* SeTe$_3$VW in P3m1, #156, under biaxial strain of +1.2% in the (0001) plane: DFT-r2SCAN (remark: doubtful) density of states within about 0.2 eV of the Fermi energy 0.080 states/eV per atom, electron spin polarization in an energy window around E$_F$ -8.47 %
* GaN$_6$Sc$_5$ in P$\bar{6}$m2, #187: DFT-PBE m$_h$* (harmonic average over directions) 0.317 m₀
* AlGaN$_2$ in P3m1, #156, under biaxial strain of +2% in the (0001) plane: PBE+D3 average volume per atom 11 Å³ per atom
* AuCl in P63mc: DFT-PBEsol calculated density 8.950 g cm⁻³, unit-cell parameter a 3.494 Å, c-axis length 8.159 Å, average of the 4 shortest interatomic distances from the Au site 2.590 Å [observed: AuCl (I41/amd): density 7.57 g/cm³]
* CdMgSe$_4$Zn$_2$ in Pm, #6: DFT-PBE average volume per atom 26 Å³ per atom
* BaO$_6$SrTi$_2$ in Amm2, #38, -4.5% uniaxial deformation along [001], cell otherwise fixed: PET-OMAD-S+D3(BJ) (machine-learned potential) strain energy 25.97 meV/atom, longitudinal stress in uniaxial tension (+) or compression (−) -17.03 GPa
* Hf$_2$S$_{10}$Zr$_3$, 2D sheet, biaxial in-plane strain ε = +2.4%: RPBE valence band maximum below the vacuum level 6.5 eV
* MoS$_8$TiW$_2$ in P3m1, #156: GFN1-xTB (tight binding) average volume per atom 17 Å³ per atom
* CsBr in P63/mmc: DFT-PBEsol average volume per atom 58 Å³ per atom
* AlB$_2$GaN$_4$ in P$\bar{4}$2m, #111: DFT-PBEsol E$_f$ -0.9 eV per atom
* AuCu2I3 in P3m1, -1.2% uniaxial strain along [11-20]: DFT-PBEsol m$_h$* (harmonic average over directions) 0.313 m₀, strain energy 0.440 meV/atom, longitudinal stress in uniaxial tension (+) or compression (−) -0.391 GPa
* SbNbO4 in Cmmm: MACE-MPA-0 (machine-learned potential) average volume per atom 14 Å³ per atom [observed: SbNbO4 (Pna21): volume 13.47 Å³/atom (diffraction)]
* Mg$_3$Zn in Pm$\bar{3}$m, #221: rev-vdW-DF2 average volume per atom 21 Å³ per atom
* SnWO5 in Pm, -0.8% biaxial strain in the (001) plane: DFT-r2SCAN average volume per atom 13 Å³ per atom
* MgO$_3$Zn$_2$ in Cm, #8: DFT (LDA) (remark: doubtful: it includes the strain energy of another functional's geometry) E$_f$ -2.0 eV per atom
* Se$_3$TaTeW in P3m1, #156: vdW-DF (remark: doubtful: it includes the strain energy of another functional's geometry) E$_f$ -0.4 eV per atom
* AlB$_4$Zr in Pmmm, #47: DFT (LDA) density of states within about 0.2 eV of the Fermi energy 0.156 states/eV per atom
* KNbO$_3$ in Pm$\bar{3}$m, #221, under biaxial strain of +2% in the (001) plane: DFT-PBEsol (remark: without LO-TO splitting) highest-frequency Γ mode without LO–TO splitting 487 cm-1 [observed: unstrained KNbO3 (cubic, Pm-3m): highest zone-centre phonon 826 cm⁻¹ (710 K, LO3 mode, IR reflectance)]
* NbO$_4$Zr in P$\bar{4}$m2, #115: PET-OMat-S (machine-learned potential) stiffness matrix element C44 30.96 GPa
* Ag$_3$Cu$_3$Sn$_2$ in Amm2, #38, +1% uniaxial deformation along [010], cell otherwise fixed: SevenNet-0 (machine-learned potential) strain energy 0.540 meV/atom, longitudinal stress in uniaxial tension (+) or compression (−) 1.001 GPa
* Sc2In3AlN6 in Cm, -2.4% biaxial strain in the (001) plane: MACE-MPA-0 (machine-learned potential) strain energy 11.80 meV/atom, average in-plane stress (tensile positive) -7.165 GPa
* GeGa2Te4 in R-3m, on the lattice of GeIn2Te4: DFT (LDA) density of states within about 0.2 eV of the Fermi energy 0.621 states/eV per atom
* CoIn$_2$Li$_3$O$_6$ in C2/m, #12: DFT (LDA) (remark: doubtful) CBM effective mass 2.22 m₀
* Se$_2$Si in I$\bar{4}$2d, #122: DFT-PBE stiffness matrix element C33 35.44 GPa, stiffness matrix element C44 22.02 GPa, Hill-averaged Poisson ratio 0.203, longitudinal wave velocity of the polycrystalline aggregate 3.199 km/s, transverse elastic wave velocity in the polycrystal 1.954 km/s, Debye temperature from elastic constants 212.8 K